Computed values

At the HSE06 hybrid DFT level, a neutral Cl vacancy (site 5 of 5) in La2Cl5At [Pm] (32-atom cell) (remark: doubtful: this method may have relaxed the cell to another structure than the given one) shows a calculated widest band gap in the vicinity of the Fermi level of 2.895 eV and a calculated energy separation between the highest filled and lowest empty states of 0.852 eV. At the PBEsol+D3(BJ) level, cinnabar-type mercuric telluride shows a calculated widest band gap in the vicinity of the Fermi level of 0.691 eV and a calculated energy separation between the highest filled and lowest empty states of 0.691 eV. When HgTe (phase not stated) is measured, the band gap is 0.0 eV (zero-gap material). At the revPBE0 level, LiGaMn2O6 [R3, no. 146] shows a calculated widest band gap in the vicinity of the Fermi level of 3.112 eV, a calculated energy separation between the highest filled and lowest empty states of 3.112 eV and a maximum site-projected spin moment of 2.798 μB. At the HSE06+D3(BJ) level, Bi2Sb4SeTe8 [P3m1] shows a calculated widest band gap in the vicinity of the Fermi level of 0.469 eV and a calculated energy separation between the highest filled and lowest empty states of 0.469 eV. At the r2SCAN+rVV10 level, MgSeO4 [I-4] shows a calculated widest band gap in the vicinity of the Fermi level of 4.950 eV and a calculated energy separation between the highest filled and lowest empty states of 4.950 eV. According to evGW@r2SCAN, the Ga_Al defect in double perovskite strontium aluminum tantalate (substitution level 1/4) has a calculated widest band gap in the vicinity of the Fermi level of 6.205 eV and a calculated energy separation between the highest filled and lowest empty states of 6.205 eV. At the HSE06 hybrid DFT level, the Mn_Sc defect (site 2 of 2) in Ba3Sc4O9 [R-3m, no. 166] (substitution level 1/12) shows a calculated widest band gap in the vicinity of the Fermi level of 3.018 eV, a calculated energy separation between the highest filled and lowest empty states of 3.018 eV, a total spin magnetic moment of the cell of 4 μB and a maximum site-projected spin moment of 3.500 μB. At the HSE06 hybrid DFT level, the Ge_P defect (site 2 of 2) in ordered Ga0.5Al2.5N2P [Cm, no. 8] (substitution level 1/8) (remark: doubtful: a missing or small moment may come from starting with too little spin, or none) shows a calculated widest band gap in the vicinity of the Fermi level of 0.363 eV, a calculated energy separation between the highest filled and lowest empty states of 0.000 eV, a total spin magnetic moment of the cell of 0.000 μB and a maximum site-projected spin moment of 0.000 μB. At the GGA-PBEsol level, the neutral V_K defect in KInSbH [R3m, no. 160] (cell size N_atoms = 52) shows a calculated widest band gap in the vicinity of the Fermi level of 0.855 eV and a calculated energy separation between the highest filled and lowest empty states of 0.000 eV. According to HSE06 hybrid DFT, the P_N defect (next to 1 Al, 4 Sc and 1 Y) in YSc2AlN4 [Cmmm, no. 65] (substitution level 1/16) has a calculated widest band gap in the vicinity of the Fermi level of 0.824 eV and a calculated energy separation between the highest filled and lowest empty states of 0.824 eV. According to r2SCAN50, Ag2HgSnS3Te [Cm, no. 8] has a calculated widest band gap in the vicinity of the Fermi level of 3.195 eV and a calculated energy separation between the highest filled and lowest empty states of 3.195 eV. According to r2SCAN meta-GGA, the neutral V_O defect in layered antiperovskite Li7O2Br3 [I4/mmm, no. 139] (cell size N_atoms = 24) has a calculated widest band gap in the vicinity of the Fermi level of 3.129 eV and a calculated energy separation between the highest filled and lowest empty states of 1.935 eV. At the DD-RSH-CAM level, the Ta_Ti defect in beta-aluminium titanate [Cmcm, no. 63] (substitution level 1/6) shows a calculated widest band gap in the vicinity of the Fermi level of 4.579 eV, a calculated energy separation between the highest filled and lowest empty states of 1.408 eV, a total spin magnetic moment of the cell of 1 μB and a maximum site-projected spin moment of 0.378 μB. According to TM, the neutral Al_Cr defect (site 2 of 2) in ScCr2AlS6 [R3, no. 146] (cell size N_atoms = 30) has a calculated widest band gap in the vicinity of the Fermi level of 1.078 eV and a calculated energy separation between the highest filled and lowest empty states of 1.078 eV. At the HSE06 hybrid DFT level, the Sn_Ga defect (site 1 of 2) in Ga4Al2P3As3 [P-4m2, no. 115] (substitution level 1/16) shows a calculated widest band gap in the vicinity of the Fermi level of 1.630 eV and a calculated energy separation between the highest filled and lowest empty states of 0.000 eV. According to HSE06 hybrid DFT, the Cl_S defect in ordered BeS0.5Te0.5 [I-42d, no. 122] (substitution level 1/8) has a calculated widest band gap in the vicinity of the Fermi level of 2.639 eV and a calculated energy separation between the highest filled and lowest empty states of 0.000 eV. According to RS-DDH, SnHgSe2 [R3m, no. 160] has a calculated widest band gap in the vicinity of the Fermi level of 0.748 eV and a calculated energy separation between the highest filled and lowest empty states of 0.748 eV. At the B3PW91 level, ordered Sr0.75Ca0.25F2 [I4/mmm, no. 139] shows a calculated widest band gap in the vicinity of the Fermi level of 9.374 eV and a calculated energy separation between the highest filled and lowest empty states of 9.374 eV. According to r2SCAN50, the neutral Cu_i defect in RbAuS2O8 [P-1, no. 2] (cell size N_atoms = 36) (remark: doubtful) has a calculated widest band gap in the vicinity of the Fermi level of 5.213 eV. At the evGW0@r2SCAN level, ordered SnS1.5Se0.5 [C2, no. 5] shows a calculated widest band gap in the vicinity of the Fermi level of 3.204 eV and a calculated energy separation between the highest filled and lowest empty states of 3.204 eV. According to GW (G0W0@r2SCAN), the neutral Ga_N defect (next to 1 B) in Ga2BN3 [Imm2, no. 44] (cell size N_atoms = 30) has a calculated widest band gap in the vicinity of the Fermi level of 1.921 eV and a calculated energy separation between the highest filled and lowest empty states of 1.921 eV. According to GGA-PBEsol, the Au_In defect (site 1 of 2) in indium orthovanadate-I (substitution level 1/4) (remark: doubtful) has a calculated widest band gap in the vicinity of the Fermi level of 1.570 eV. According to BLYP, ordered CdSe0.5Te0.5 [P3m1, no. 156] has a calculated widest band gap in the vicinity of the Fermi level of 0.232 eV and a calculated energy separation between the highest filled and lowest empty states of 0.232 eV. According to HSE06 hybrid DFT, the neutral Os_Fe defect in double perovskite Ca2FeOsO6 [P2_1/c, no. 14] (cell size N_atoms = 40) (remark: doubtful) has a calculated widest band gap in the vicinity of the Fermi level of 0.580 eV, a calculated energy separation between the highest filled and lowest empty states of 0.580 eV, a total spin magnetic moment of the cell of 10 μB and a maximum site-projected spin moment of 4.173 μB. When undoped Ca2FeOsO6 (P21/c) is measured, the band gap is 1.2 eV. At the vdW-DF2 level, the neutral P_Ga defect (site 4 of 4) in Ga6N5P [R3, no. 146] (cell size N_atoms = 24) (remark: doubtful) shows a calculated widest band gap in the vicinity of the Fermi level of 0.495 eV. According to HSE06 hybrid DFT, Ga4NP2As [P-4m2, no. 115] has a calculated widest band gap in the vicinity of the Fermi level of 1.071 eV and a calculated energy separation between the highest filled and lowest empty states of 1.071 eV. According to DD-RSH-CAM, Na4NiTeO6 [P-1, no. 2] has a calculated widest band gap in the vicinity of the Fermi level of 5.984 eV, a calculated energy separation between the highest filled and lowest empty states of 5.984 eV and a maximum site-projected spin moment of 1.826 μB. At the r2SCAN meta-GGA level, Cu substituting for Zn in NaZnSeH [R-3m] (1 in 8) shows a calculated widest band gap in the vicinity of the Fermi level of 2.084 eV and a calculated energy separation between the highest filled and lowest empty states of 0.156 eV. According to GGA-PBEsol, the neutral V_S defect (next to 6 Sr) in RaSr2S3 [P-3m1, no. 164] (cell size N_atoms = 24) has a calculated widest band gap in the vicinity of the Fermi level of 1.748 eV and a calculated energy separation between the highest filled and lowest empty states of 0.000 eV. At the r2SCAN+rVV10 level, Se substituting for O (next to 1 Ga and 2 Ge) in alpha-Ga4GeO8 [C2/m] (1 in 24) shows a calculated widest band gap in the vicinity of the Fermi level of 2.569 eV and a calculated energy separation between the highest filled and lowest empty states of 2.569 eV. At the HSE06 hybrid DFT level, the neutral H_i defect in RbBe2F5 [C2, no. 5] (cell size N_atoms = 32) shows a calculated widest band gap in the vicinity of the Fermi level of 6.169 eV, a calculated energy separation between the highest filled and lowest empty states of 6.169 eV and a total spin magnetic moment of the cell of 1 μB. At the HSE06 hybrid DFT level, ordered Sc0.5In0.5N [Pmc2_1, no. 26] shows a calculated widest band gap in the vicinity of the Fermi level of 2.804 eV and a calculated energy separation between the highest filled and lowest empty states of 2.804 eV.